{"formula": "CuNi₂Sn", "sg": "Ama2, #40", "case": "-0.5% (001) biaxial strain", "xc": "MACE-MPA-0 (machine-learned potential)", "volume [Å3/atom]": 13.3, "measured": "unstrained CuNi2Sn (Fm-3m): volume = 13.05 Å³/atom (diffraction)"}
{"formula": "AlB2-type Si₂Y", "xc": "DFT-PBEsol", "N(E) within ~0.2 eV of EF [states/eV per atom]": 0.579, "⟨vF⟩ [10⁵ m/s]": 6.994}
{"formula": "delta′-NNb", "xc": "DFT-PBEsol", "N(E) within ~0.2 eV of EF [states/eV per atom]": 0.202, "⟨vF⟩ [10⁵ m/s]": 4.742}
{"formula": "AuCdIn₈", "sg": "C222, #21", "xc": "DFT-PBE", "N(E) within ~0.2 eV of EF [states/eV per atom]": 0.446}
{"formula": "B₄Nd₂Ni₅", "sg": "C2/m, #12", "xc": "DFT-PBE", "volume [Å3/atom]": 12.5, "measured": "volume = 12.45 Å³/atom (diffraction)"}
{"formula": "BiSbSe₃", "sg": "Cc, #9", "case": "+2% (100) biaxial strain", "xc": "DFT (r2SCAN)", "volume [Å3/atom]": 31.7}
{"formula": "AsHf₄Ni", "sg": "P4/mcc, #124", "xc": "DFT-PBE", "a-axis lattice constant [Å]": 6.477, "cell length c [Å]": 5.347}
{"formula": "ordered CdIn₁.₅Ga₀.₅O₄", "sg": "R3̄m, #166", "case": "-1.6% (0001) biaxial strain", "xc": "DFT-PBE", "strain energy Es [meV atom⁻¹]": 6.274, "avg. in-plane stress (+ = tension) [GPa]": -4.081}
{"formula": "CsKCoF5", "sg": "Cmcm", "xc": "PBE+U", "magnetic moment [μB/atom]": 0.00}
{"formula": "InGa2PBi2", "sg": "I-4m2", "xc": "DFT (LDA)", "elastic stiffness coefficient c33 [GPa]": 76.17, "elastic stiffness coefficient c44 [GPa]": 27.92, "Hill-averaged Poisson ratio": 0.313, "vL (polycrystal) [km/s]": 3.459, "transverse acoustic velocity vT in polycrystalline form [km/s]": 1.803, "elastic-constant Debye temperature TD [K]": 196.9}
{"formula": "hexagonal Cl₃CsMg", "sg": "P6₃/mmc, #194", "case": "+0.5% (0001) biaxial strain", "xc": "DFT-PBE", "a-axis lattice constant [Å]": 7.484, "cell length c [Å]": 6.254, "density [g/cm^3]": 2.885, "avg. NN distance rNN [Å]": 2.765, "minimum first-shell distance around Cs [Å]": 3.747, "maximum first-shell bond length around cesium [Å]": 3.909, "measured": "unstrained Cl3CsMg (P63/mmc): a = 7.26, c = 6.18 Å (single crystal, single-crystal X-ray diffraction); unstrained Cl3CsMg (hexagonal, CsNiCl3 type, P63/mmc): density = 3.07 g/cm³ (single crystal, directly measured density)"}
{"formula": "Ge₂HfMn₆Sn₄", "sg": "P6/mmm, #191", "xc": "PET-OMat-S (machine-learned potential)", "compression modulus [GPa]": 100}